[r2SCAN+rVV10] TeOBr4 in I4/m: formation energy = -0.49 eV per atom
[DFT (PBEsol)] Co3Ni in R-3m, +3% biaxial strain in the (0001) plane: lattice parameter a = 2.521 Å, unit cell dimension c = 23.65 Å, density = 9.016 g cm⁻³, average distance from each atom to its closest neighbor = 2.444 Å, shortest Co–neighbor distance in the first coordination shell = 2.439 Å, distance from Co to its farthest first-shell neighbor = 2.521 Å
[EAM (force field)] Pt4AuCu5 in P4/mmm: Voigt–Reuss–Hill shear modulus = 49.60 GPa, VRH Young's modulus = 136.1 GPa, C11 = 266.6 GPa, C12 = 121.1 GPa, C13 = 158.9 GPa, C33 = 194.1 GPa
[SevenNet-0 (machine-learned potential)] Ir7Ni3 in C2/m, +1.5% biaxial strain in the (001) plane: E_strained − E_unstrained = 6.845 meV/atom, average in-plane normal stress (+ tensile, − compressive) = 5.332 GPa
[QSGW] CsCuSe in P63/mmc (remark: doubtful): calculated Eg = 2.12 eV
[r2SCAN+rVV10] massicot (lead(II) oxide), +1.2% biaxial strain in the (100) plane (remark: doubtful): harmonic average of the effective mass of holes over crystal directions = 2.206 m₀
[hybrid DFT (HSE06)] MoPt3Se5Te3 in P3m1: calculated Eg = 0.00 eV
[hybrid DFT (HSE06)] BaNbS3 in Pm-3m, +1% biaxial strain in the (001) plane: calculated Eg = 0.00 eV
[DFT (r2SCAN)] MnNi2In3 in P4/mmm: volume = 16.1 Å3/atom
[PBEsol+D3] Cs4AuI2Cl in P-1, on the lattice of Rb4AuI2Cl: calculated minimum direct band gap = 3.406 eV
[Stillinger-Weber (force field)] Zn2HgSe2Te in Cm: K0 = 63 GPa
[DFT (r2SCAN)] ZrScNi7 in Cm: calculated Eg = 0.00 eV
[DFT (PBEsol)] NbSe (niobium monoselenide) in Cmcm, on the lattice of VSe: DOS within ~0.4 eV of EF = 0.862 states/eV per atom
[HSE06+D3] CO2 (carbon dioxide) in Pbcn, -2.25% biaxial strain in the (100) plane (remark: without LO-TO splitting): highest Γ-point phonon frequency = 2470 cm-1 [experiment: CO2 (alpha-CO2 (cubic), Pa-3): highest zone-centre phonon = 2344 cm⁻¹ (film, 65 K, infrared transmission spectroscopy)]
[DFT (LDA)] Ba2ZrS2Te2 in I4/mmm (remark: doubtful: it includes the strain energy of another functional's geometry): formation energy = -1.81 eV per atom
[MACE-MPA-0 (machine-learned potential)] Y3Ni2Hg3 in P-62m: C44 = 29.98 GPa, ν_VRH = 0.321, longitudinal wave velocity of the polycrystalline aggregate = 3.349 km/s, polycrystalline transverse sound velocity = 1.720 km/s, θD from elastic constants = 204.9 K